Computed values

[DFT-PBE] Pr3CdC (space group Pm-3m): atomic volume = 25.7 A^3/atom
[DFT-PBEsol] Ta2NbW2C5 (space group R-3m), external pressure of 2.5 GPa: atomic volume = 10.6 A^3/atom
[PET-MAD-S 1.6 (machine-learned potential)] NaNbS2 (space group P6_3/mmc): atomic volume = 17.9 A^3/atom; vs lab value: volume 17.81 Å³/atom (diffraction)
[PET-MAD-S 1.6 (machine-learned potential)] GeSi7 (space group P-43m), (001) biaxial strain, ε = -3.6%: atomic volume = 19.6 A^3/atom